According to r2SCAN, WP2 in Cmc21 has a lattice constant a of 3.184 Å, a lattice constant b of 11.16 Å, a lattice constant c of 4.989 Å, a density of 9.204 g/cm³, a mean distance to the nearest neighbour of 2.263 Å and a shortest distance from P to its first shell of neighbours of 2.152 Å. In the lab, it shows a = 3.164, c = 4.98 Å (orthorhombic Cmc2_1, powder X-ray diffraction, on the paper's own axes) and a density of 9.17 g/cm³ (MoP2 type).
According to PBEsol, BaGdS2 in R-3m (-1.2% biaxial strain in the (0001) plane) has a lattice constant a of 4.041 Å, a lattice constant c of 21.32 Å, a density of 5.929 g/cm³, a mean distance to the nearest neighbour of 2.863 Å, a shortest distance from Gd to its first shell of neighbours of 2.786 Å and a longest distance from Gd to its first shell of neighbours of 2.786 Å.